DFT results

rhombohedral Al4In [R-3m, no. 166] was studied in r2SCAN, where its formation enthalpy equals 0.04 eV/atom. monoclinic Bi8MgCa15I8 [Pc, no. 7] was studied in r2SCAN+rVV10, where its formation enthalpy equals -1.33 eV/atom. Within r2SCAN+U, monoclinic CoYO3 [P21/m, no. 11] is found to have a formation enthalpy of -2.61 eV/atom. Within r2SCAN, trigonal Ni2ScP2 [P-3m1, no. 164] is found to have a formation enthalpy of -0.98 eV/atom. tetragonal Os10Ta3Zr2Sc5 [I4/mmm, no. 139] was studied in r2SCAN, where its formation enthalpy equals -0.60 eV/atom. Within r2SCAN, orthorhombic Ga2MoWB2 [Pmmn, no. 59] is found to have a formation enthalpy of -0.23 eV/atom. Within HSE06, monoclinic ThCu2K2S4 [C2/m, no. 12] is found to have a formation enthalpy of -1.40 eV/atom. Measurements on InCuS2 (I-42d) find a formation enthalpy of -222 kJ/mol (give or take 0.034, from 902 to 1,110 K, by Knudsen-cell mass spectrometry). chalcopyrite InCuS2 was studied in r2SCAN+rVV10, where its formation enthalpy equals -0.64 eV/atom.